crystal, symmetry, system, functional, remark, result, expt.
ZnGeO2, "P4mm, #99", at 1 GPa, mBJ, -, hole mass (harmonic mean over directions) 0.946 m_e, -
TiMoN2, "P-3m1, #164", -, revPBE, -, lowest optical phonon at the zone centre (negative if imaginary) 218.1 cm⁻¹, -
PbCdTe2, "R-3m, #166", +1% biaxial strain in the (0001) plane, DFT-PBE, doubtful, density of states within about 0.2 eV of the Fermi level 0.091 states/eV per atom, -
NiGe2 (nickel digermanide), "Cmce, #64", +2% biaxial strain in the (001) plane, DFT-r2SCAN, -, volume 15.2 Å³/atom, -
HfMoP2, "Imm2, #44", -2.4% uniaxial strain along [001], DFT-PBE, -, lattice constant a 3.280 Å; lattice constant b 3.448 Å; lattice constant c 11.30 Å; density 8.742 g/cm³; mean distance to the nearest neighbour 2.502 Å; shortest distance from Hf to its first shell of neighbours 2.580 Å, -
MnCoNi2, "Pmmm, #47", +1.5% uniaxial strain along [010], DFT-r2SCAN, -, density of states within about 0.2 eV of the Fermi level 0.552 states/eV per atom; mean Fermi velocity 4.157 10⁵ m/s; spin polarisation near the Fermi level -46.23 %; largest spin moment on one atom 3.616 μB, -
BaTiO3 (BTO), "Amm2, #38", +2% uniaxial strain along [010], DFT-PBE, -, volume 13.8 Å³/atom, unstrained BaTiO3 (Amm2): volume 12.85 Å³/atom (diffraction)
Cu2Ti3TeP6O24, "R3, #146", +3% biaxial strain in the (0001) plane, DFT-r2SCAN, -, volume 13.1 Å³/atom, -
LaYAl2O6, P4/mmm, at 3 GPa, DFT-PBEsol, -, calculated band gap 3.10 eV, -
ZrTaNbN3, "C2, #5", -, DFT (LDA), -, density of states within about 0.4 eV of the Fermi level 0.386 states/eV per atom, -
BiSbTe3, -, sheet, DFT-PBE, -, calculated band gap 0.73 eV, -
Al2NP, "R3m, #160", +1.12% shear strain between [0001] and [1-100], PBE+D3(BJ), without LO-TO splitting, highest zone-center phonon frequency 646 cm-1, -
RuCoPt2Si8, "P2/m, #10", -, revPBE, -, density of states within about 0.4 eV of the Fermi level 0.271 states/eV per atom, -
h-boron nitride, -, -, DFT (LDA), -, shear modulus (Hill average) 95.09 GPa; Young's modulus (Hill average) 232.1 GPa; elastic constant C11 904.0 GPa; elastic constant C12 206.9 GPa; elastic constant C13 -2.39 GPa, "Young's modulus 33.9 GPa (hexagonal, ceramic, 296 K, hot-pressed, anisotropic, perpendicular direction), C11 830 GPa (hexagonal, highly oriented pyrolytic), C12 150 GPa (hexagonal, pyrolytic); BN (cubic, F-43m): shear modulus 405 GPa (polycrystal, 298 K, binderless sintered, grain size 2-12 um)"
NbSe2F, "P4/mmm, #123", -, SevenNet-l3i5 (machine-learned potential), -, elastic Debye temperature 261.2 K, -
MnGeO3 (manganese metagermanate), "R3c, #161", -3.6% biaxial strain in the (0001) plane, rigid-ion Morse (force field), doubtful, "energy relative to the unstrained cell 38.77 meV/atom; mean in-plane stress, positive in tension -17.92 GPa", -
Cu6STe5, "Pmm2, #25", +1% biaxial strain in the (001) plane, PBE+D3(BJ), -, lattice constant a 3.299 Å; lattice constant b 3.950 Å; lattice constant c 18.90 Å; density 7.087 g/cm³; mean distance to the nearest neighbour 2.515 Å; shortest distance from Cu to its first shell of neighbours 2.273 Å, -
SrCu2Ge2, I4/mmm, on the lattice of LaCu2Ge2, WC, -, density of states within about 0.2 eV of the Fermi level 0.310 states/eV per atom, -
CrAsS4, -, "sheet, +1.5% biaxial strain in its plane", DFT-PBEsol, not the ground state, "largest spin moment on one atom 2.491 μB; energy relative to the unstrained cell 2.997 meV/atom; mean in-plane stress, positive in tension 1.083 N/m", -
Pd3AgCu2Sn2, "Pm, #6", -, DFT-PBE, -, density of states within about 0.2 eV of the Fermi level 0.382 states/eV per atom, -
LaLu2ScO6, "P3m1, #156", -, WC, doubtful, hole mass (harmonic mean over directions) 1.354 m_e, -
ZnGeAs2 (zinc germanium arsenide), "R3m, #160", -, DFT-PBEsol, -, volume 22.6 Å³/atom, ZnGeAs2 (I-42d): volume 22.40 Å³/atom (diffraction)
Zn3InScO6, "R3m, #160", -, DFT (LDA), -, hole mass (harmonic mean over directions) 1.341 m_e, -
CuZn2ScS4, I-42m, -, PW91, -, hole mass (harmonic mean over directions) 1.104 m_e, -